{"formula": "Zr2Mg3", "sg": "R-3m", "case": "+3% equibiaxial strain in (0001)", "xc": "LDA", "V/N [Å3/atom]": 22.8}
{"formula": "Mg3PI3", "sg": "Pm", "xc": "GLLB-SC", "electron effective mass m* [m0]": 0.27}
{"formula": "BAs", "sg": "R-3m", "observed": "BAs (cubic (zinc blende), F-43m): band gap = 1.82 eV (single crystal, 300 K, UV-visible absorption)", "xc": "r2SCAN", "computed VBM–CBM gap [eV]": 0.48}
{"formula": "Al4GaPSb4", "sg": "R3m", "xc": "PBEsol", "lowest optical phonon frequency at Γ (imaginary shown as negative) [1/cm]": 35.59}
{"formula": "ScMoB2", "sg": "Amm2", "xc": "PBEsol+DMFT", "highest long-lived on-site d-electron moment in the paramagnetic (PM) phase [μ_B]": 0.111, "highest instantaneous on-site magnetic moment of the d electrons [μ_B]": 1.743, "quasiparticle mass enhancement": 1.086}
{"formula": "NaK5O2Po", "sg": "P4/mmm", "xc": "PET-MAD-S 1.6 (machine-learned potential)", "incompressibility [GPa]": 20}
{"formula": "ordered Al0.5In0.5Sc", "sg": "Pmmm", "xc": "MACE-MPA-0 (machine-learned potential)", "V/N [Å3/atom]": 21.1}
{"formula": "NiF3 (nickel trifluoride)", "sg": "R-3c", "case": "keeping the PdF3 lattice", "xc": "HSE12s", "remark": "doubtful: it relaxed to a cell whose proportions differ from the given one's by over 8%", "net spin moment [μ_B/atom]": 0.25}